According to r2SCAN+rVV10, against HSE06's band edges, Sb_{Te} in K2Mg2Te3 (I-4m2) has an EC − ED of 2.56 eV, an EA − EV of 0.93 eV and an ionisation energy of the defect's deepest level with respect to the closer band edge of 0.93 eV.

According to DFT-r2SCAN, NpSn2 (Cmmm) has a net magnetization of 0.0 Bohr magnetons per atom.

According to HSE with exact exchange tuned to Koopmans' condition for each design, a hole in MgO at strains of +1% and +1% has a barrier for a single hop of 0.0985 eV, an optical ionisation energy of 1.78 eV and an energy left behind after the hole's departure of 0.000 eV.

According to VASP (PBEsol), 10^17.4 cm⁻³ Zn-doped GaAs from growth at 400 °C and anion share 0.7 (remark: in holes, at the solubility limit) has a log₁₀ of the upper limit on doping in cm⁻³ of 20.35.

According to DFT-r2SCAN, La3CuGeSe7 (P63) has a volume of 26 Å3/atom. Experimentally, it has a volume of 25.46 Å³/atom (diffraction).

According to GW (G0W0@r2SCAN), Sc2CF2 (P-3m1) has a calculated E_gap of 2.1 eV.

At the DFT-r2SCAN level, Na4Pt2B (I4/mmm) shows a net magnetization of 0.0 Bohr magnetons per atom.

According to our DFT code (r2SCAN-D4), ATO-framework AlPO4 at T = 320 K and P = 2.5 bar (single-component CF4) has an isosteric heat of adsorption (Qst) of 33.3 kJ/mol.

At the DFT code (HSE06) level, h-BN with C substituting for B at (0,-1), (0,0) and (1,0) and for N at (-1,-2), (0,-1) and (0,-2) shows a total Huang–Rhys factor S of 2.33, a permanent dipole difference of the optical transition of 12.4 D and a triplet-state energy of 1.35 eV.

At the DFT-r2SCAN level, Zr3Mn3SiAs2 (P-62m) shows a ρ_calc of 6.87 g/cc, a cohesion energy of 5.00 eV per atom and a DOS at EF of 0.476 per eV per atom.

At the learned potential, on a structure that it relaxed and DFT didn't level, the (111) IrGa3 surface (Cmcm) shows a MLIP adsorption energy E_ads of H at the MLIP-relaxed geometry of -0.34 eV, a MLIP adsorption energy E_ads of O at the MLIP-relaxed geometry of -0.07 eV and an adsorption energy of H relative to that of O from a machine-learned potential (structures relaxed with the same potential) of -0.26 eV.

At the DFT-r2SCAN level, palmierite-type Ba3Nb2O8 (R-3m) shows a ρ_calc of 5.32 g/cc and a cohesion energy of 6.37 eV per atom.

According to DFT-r2SCAN, the (01-15) surface of AuAlO2 (R-3m) has a surface energy γ of 1.3 J m-2.

At the VASP (r2SCAN) level, −0.165%-strained InP with magnesium doping of 3×10¹³ cm⁻³ (remark: the next with an even envelope) shows an energy gap to the next level of 6.41 meV.

At the DFT-r2SCAN level, Y3Ni2PdTl3 (Cmcm) shows a net magnetization of 0.0 Bohr magnetons per atom.

According to r2SCAN+rVV10, CsScO2 (P63/mmc) has a volume of 16 Å3/atom.

At the HSE06+D3 level, AgCuAl2Te4 (I-4) shows a volume of 28 Å3/atom.

According to drift-diffusion with HSE06 capture coefficients and PBE+U band edges corrected to HSE06, Ca in 400 nm of Ga20In16N36, doped to 3e16 cm⁻³ has an OCV of 1.43 V.

According to VASP (PBEsol, Makov-Payne), S in Al36Ga10B2N48 at +1% strain has a depth of the thermodynamic transition level ε(+/−) of -0.124 eV and a vertical ionization energy of the defect of 0.685 eV.

At the r2SCAN+rVV10 level, Ba4SbI5 (Immm) shows a net magnetization of 0.0 Bohr magnetons per atom.

According to DFT-PBE, the (111) CsCl-type LaTl surface has a work function φ of 3.3 eV.

According to DD-RSH-CAM with spin-orbit coupling, tetragonal CsPb2Cl5 has a calculated bandgap difference (lowest direct − fundamental, DD-RSH-CAM) of 0.20 eV.

At the DFT-r2SCAN level, LaCd3P3 (Pnma) shows a ρ_calc of 5.83 g/cc, a decomposition energy ΔEd (compound minus competing phases) of 58 meV/atom and a cohesion energy of 3.09 eV per atom.

According to HSE (25% exact exchange in Si, 33% in Ge) defect energies with mass action, as-grown Si:B (B concentration 10^20.4 cm⁻³, growth at 1000 °C) has a log10 hole carrier concentration (cm-3) of 20.39, a log₁₀ of the concentration of compensating charges in cm⁻³ of 12.05 and a dopant chemical potential relative to saturation of 0.575 eV.